DFT results

tetragonal NbRuRhAl in P4mm, (110) surface, 6.3 Å thin film by r²SCAN => surface formation energy 2.18 J/m^2
trigonal Ti<sub>3</sub>VC<sub>2</sub>Sb<sub>2</sub> in P3m1, (11-20) surface, 8.0 Å thin film by GGA-PBEsol => workfunction 4.10 eV
KOsOCl4, Ca substituting for K in a sheet, 1 in 4 by mBEEF => workfunction 7.13 eV
cubic YNi<sub>4</sub>In in F-43m, V<sub>Ni</sub><sup>0</sup> defect, 24 atoms per supercell by r²SCAN => density of states within about 0.4 eV of the Fermi energy 0.778 states/eV per atom
monoclinic Be<sub>2</sub>Si<sub>2</sub>PAs<sub>3</sub> in C2 by r²SCAN => a-axis length 11.77 angstrom, unit cell dimension b 5.283 angstrom, lattice parameter c 5.276 angstrom, β angle of the conventional unit cell 116.5 degrees
orthorhombic RuRh<sub>5</sub>Al<sub>6</sub> in Immm, (001) surface, 12.6 Å thin film by HSE => density of states within about 0.2 eV of the Fermi energy 0.245 states/eV per atom
cubic NiAlP in F-43m, (110) surface, 3.8 Å thin film by HSE => workfunction 4.31 eV
monoclinic HfSnS<sub>4</sub> in P2<sub>1</sub>/m by TASK => harmonic average of the effective mass of holes over crystal directions 1.101 m0
tetragonal Ce<sub>2</sub>Cu<sub>2</sub>In in P4/mbm by PET-OMat-S (machine-learned potential) => V/N 22.6 Å³ per atom
MgZr3Pt2PdIn2 in Amm2 by GGA-PBEsol => ΔE<sub>f</sub> -0.76 eV/atom
monoclinic AuCu<sub>2</sub>In<sub>4</sub> in C2/m, (100) surface, 10.7 Å thin film by mBEEF (remark: doubtful) => density of states within about 0.2 eV of the Fermi energy 0.428 states/eV per atom
rhombohedral Pt<sub>4</sub>Au<sub>4</sub>MgAg<sub>7</sub> in R3m by MACE-MPA-0 (machine-learned potential) => bulk modulus K 126 GPa
orthorhombic SrPdIn in Pnma, Cd<sub>Pd</sub> defect, site fraction 1/8 by r2SCAN+SOC (remark: doubtful: it includes the strain energy of another functional's geometry) => energy of substitution 0.85 eV
trigonal Zr<sub>2</sub>S<sub>3</sub> in P-31c, Ti<sub>Zr</sub> defect (site 2 of 3), site fraction 1/16 by LDA (remark: doubtful: it includes the strain energy of another functional's geometry) => energy of substitution 0.33 eV
MgNbRuAl in F-43m, (110) surface, 8.8 Å film by r²SCAN => surface formation energy 2.01 J/m^2
orthorhombic V<sub>2</sub>AuS<sub>4</sub> in Imm2, (110) surface, 15.3 Å thin film by HSE12s => density of states within about 0.2 eV of the Fermi energy 0.202 states/eV per atom
Nb2WCN2 in P-6m2 by HSE => density of states within about 0.4 eV of the Fermi energy 0.154 states/eV per atom
avogadrite (KBF<sub>4</sub>) in Pnma by r2SCAN+rVV10 => V/N 12.9 Å³ per atom; vs experimental value: volume 13.90 Å³/atom (diffraction)
La5CoAu2 in Pbam, (100) surface, 9.0 Å film by r2SCAN+rVV10 => density of states within about 0.2 eV of the Fermi energy 1.049 states/eV per atom
tetragonal Rb<sub>2</sub>NbO<sub>3</sub>F in I4mm by r2SCAN+D3(BJ) => V/N 16.3 Å³ per atom
hexagonal Y<sub>3</sub>RuAl<sub>3</sub>Sn<sub>2</sub> in P-62m, (10-10) surface, 6.2 Å thin film by GGA-PBEsol => density of states within about 0.2 eV of the Fermi energy 0.903 states/eV per atom
WTiSi2C4 in P3m1 by GGA-PBEsol => ΔE<sub>f</sub> 0.04 eV/atom
trigonal HfMo<sub>2</sub>O<sub>8</sub> in P-3m1, sheet, 1L by LDA (remark: doubtful: it includes the strain energy of another functional's geometry) => ΔE<sub>f</sub> -2.60 eV/atom
monoclinic Ba<sub>2</sub>Pt<sub>8</sub>As in Cm, V<sub>Pt</sub><sup>0</sup> defect (next to 1 As and 7 Pt), 33 atoms per supercell by HSE => density of states within about 0.4 eV of the Fermi energy 0.391 states/eV per atom